First-principles data

* SnSe2 (tin diselenide) (I-42d): DFT (r2SCAN) one-third of the trace of the high-frequency dielectric tensor 6.268, long-wavelength refractive index n∞ averaged over polarisation directions 2.503 [experiment: SnSe2 (P-3m1): electronic permittivity = 10.7 (in the basal plane), refractive index = 3.26 (at 589 nm, middle principal value)]
* Rb2AgBi (Cmcm): DFT (PBEsol) (remark: doubtful) one-third of the trace of the high-frequency dielectric tensor 8.011, long-wavelength refractive index n∞ averaged over polarisation directions 2.830
* NaLiGa2S4 (I-4): r²SCAN+D3(BJ) one-third of the trace of the high-frequency dielectric tensor 4.372, long-wavelength refractive index n∞ averaged over polarisation directions 2.091, optical birefringence (extraordinary minus ordinary) 0.032
* γ-germanium nitride (Fd-3m), under 10 GPa: DFT-LDA one-third of the trace of the high-frequency dielectric tensor 6.577, long-wavelength refractive index n∞ averaged over polarisation directions 2.565, optical birefringence (extraordinary minus ordinary) 0.000 [experiment: Ge3N4 (Fd-3m) at ambient pressure: refractive index = 2.4 (Brillouin scattering combined with laser ultrasonics)]
* ZnGa2SnN4 (I-4): DFT (PBEsol) (remark: doubtful) one-third of the trace of the high-frequency dielectric tensor 7.386, long-wavelength refractive index n∞ averaged over polarisation directions 2.718
* Ga4CO4 (Cmc2_1): DFT (r2SCAN) one-third of the trace of the high-frequency dielectric tensor 3.799, long-wavelength refractive index n∞ averaged over polarisation directions 1.949
* Rb2TaSI5 (I4mm): DFT (PBEsol) (remark: doubtful) one-third of the trace of the high-frequency dielectric tensor 5.183, long-wavelength refractive index n∞ averaged over polarisation directions 2.276
* CsBaCO3F (P-6m2): EV93 one-third of the trace of the high-frequency dielectric tensor 2.449, long-wavelength refractive index n∞ averaged over polarisation directions 1.565, optical birefringence (extraordinary minus ordinary) -0.105
* Tl2ZrCl4Br2 (C2/m): DFT (PBEsol) one-third of the trace of the high-frequency dielectric tensor 4.287, long-wavelength refractive index n∞ averaged over polarisation directions 2.071
* ZnTe (F-43m), +3% shear strain between [110] and [001]: DFT (PBEsol) (remark: doubtful) one-third of the trace of the high-frequency dielectric tensor 9.135, long-wavelength refractive index n∞ averaged over polarisation directions 3.022 [experiment: unstrained ZnTe (F-43m): electronic permittivity = 7.3 (optical dielectric constant); unstrained ZnTe (cubic, F-43m): refractive index = 2.99 (at 633 nm)]
* Y2Sc3In2N7 (R3m): DFT (PBEsol) (remark: doubtful) one-third of the trace of the high-frequency dielectric tensor 9.969, long-wavelength refractive index n∞ averaged over polarisation directions 3.157
* Li2TaNbO6 (Imm2): SOGGA one-third of the trace of the high-frequency dielectric tensor 4.688, long-wavelength refractive index n∞ averaged over polarisation directions 2.165